Calculated properties

[LDA] Y2CI2 (R-3m): electron effective mass m* = 0.41 m_0
[PBEsol] LuLi2KSb2 (P-3m1), Ti_Lu center, substitution level 1/4: M_tot per cell = 1 μ_B, maximum local spin moment = 1.086 μ_B
[optB88-vdW] HfZrSe10 (Amm2): ΔE_mix vs. Cmcm ZrSe5 and Cmcm HfSe5 = 0.087 meV atom⁻¹
[HSE03] Al5AgTi2 (P4/mmm): near-Fermi-level density of states (DOS, window half-width ≈ 0.4 eV) = 0.341 states/eV per atom
[mBEEF] CrPO5, ultrathin sheet: maximum local spin moment = 1.150 μ_B
[r2SCAN+SOC] Si7C (Pm), Mg_Si center (site 2 of 7), substitution level 1/28: near-Fermi-level density of states (DOS, window half-width ≈ 0.4 eV) = 0.116 states/eV per atom
[PBEsol] MnCs2Br6, (111)-oriented slab, roughly 12 angstroms thick, using the ordered phase's crystallographic axes, outermost cesium atoms replaced by potassium: electron affinity = 5.37 eV
[HLE16] Zr2N2O (I4/mmm), (100)-oriented surface, t_film = 10.0 Å: electron affinity = 3.78 eV
[HSE06] Zn4La (Cmcm), (100)-oriented surface, t_film = 6.2 Å (remark: doubtful: it includes the strain energy of another functional's geometry): E_surf = 1.05 J/m^2
[N12-SX] Al2CO (I-42d), neutral H_i center, 32-atom supercell (remark: doubtful): M_tot per cell = 0.250 μ_B, maximum local spin moment = 0.009 μ_B
[WC] Pb3S2I2 (C2/m): calculated direct gap E_g,dir = 1.367 eV
[PBEsol+SOC] Hg2U (P6/mmm), (10-10)-oriented surface, t_film = 8.8 Å: calculated band gap = 0.00 eV
[HISS] ScGe2 (Cmcm), (100) surface, 7.7 Å film: calculated band gap = 0.00 eV; vs measured: bulk ScGe2 (Cmcm): band gap 0 eV (a metal, no gap)
[r2SCAN+rVV10] Ni4SrSbAs2 (P4/mmm), neutral Sr_i center, 32-atom supercell: near-Fermi-level density of states (DOS, window half-width ≈ 0.4 eV) = 0.792 states/eV per atom
[r²SCAN] SrAu2ZnSn (I-4m2), (100) surface, 11.0 Å film: workfunction = 3.86 eV
[HSE06] Al4InAs3Sb2 (Imm2), (100)-oriented surface, t_film = 8.4 Å: E_surf = 0.64 J/m^2
[HSE06+D3(BJ)] HfZr2S2Te4 (Cm) (remark: doubtful: it includes the strain energy of another functional's geometry): E_form = -1.27 eV/atom
[SevenNet-l3i5 (machine-learned potential)] L12 Co3Ti, Fe_Co center, substitution level 1/24: substitutional energy = 0.10 eV
[r2SCAN-L] 6R-TaSe2, Re_Ta center (site 2 of 2), substitution level 1/8 (remark: doubtful: it includes the strain energy of another functional's geometry): substitutional energy = 1.03 eV
[r2SCAN+rVV10] Mn2MgO8 (P-3m1), ultrathin sheet, 1 layer thick: cleavage energy = 0.34 J/m^2
[SCAN+rVV10] NbSnS2Se2 (P-3m1), Al substituting for Sn, 1 in 4 (remark: doubtful: it includes the strain energy of another functional's geometry): substitutional energy = -1.74 eV
[r2SCAN+D3(BJ)] MoTaTi2S8 (Imm2), neutral V_S center (site 1 of 4), 24-atom supercell: near-Fermi-level density of states (DOS, window half-width ≈ 0.4 eV) = 0.449 states/eV per atom
[r2SCAN+SOC] SnGe5Te6 (Pm), neutral Te vacancy (site 1 of 4), 24-atom cell, from the pure elements (remark: doubtful: it includes the strain energy of another functional's geometry): defect formation energy = 1.64 eV
[LDA] SnZn5Ca6 (Immm), (001)-oriented surface, t_film = 7.7 Å: E_surf = 1.05 J/m^2
[HSE06] VOF (P41212), (100)-oriented surface, t_film = 9.2 Å: ionisation energy = 6.73 eV
[r²SCAN] ZnIr2V (P4/mmm): E_form = -0.46 eV/atom
[r²SCAN] Ta2Si (Pnma), neutral V_Ta center (9-fold site), 24-atom cell, Si-rich growth conditions: defect formation energy = 2.81 eV
[LDA] YSc3Al2N6 (C2/m): calculated max. energy gap near E_F = 0.233 eV, calculated highest occupied to lowest unoccupied eigenvalue gap = 0.233 eV
[PBEsol] Al3Zr12Sc (P4/mmm), neutral V_Zr center (site 1 of 5), 32-atom cell, chemical potentials of the pure elements: defect formation energy = 2.23 eV
[HSE06] CuBaO2 (P3121), neutral V_O center, 36-atom supercell: near-Fermi-level density of states (DOS, window half-width ≈ 0.4 eV) = 0.323 states/eV per atom
[rev-vdW-DF2] PtCu2Al (I-4m2), (100) surface, 7.5 Å film: near-Fermi-level density of states (DOS, window half-width ≈ 0.2 eV) = 0.371 states/eV per atom
[PBEsol] MgZn3Ge2O8 (R-3m): average electronic part of the relative permittivity = 4.300, static refractive index n(0) averaged over directions = 2.074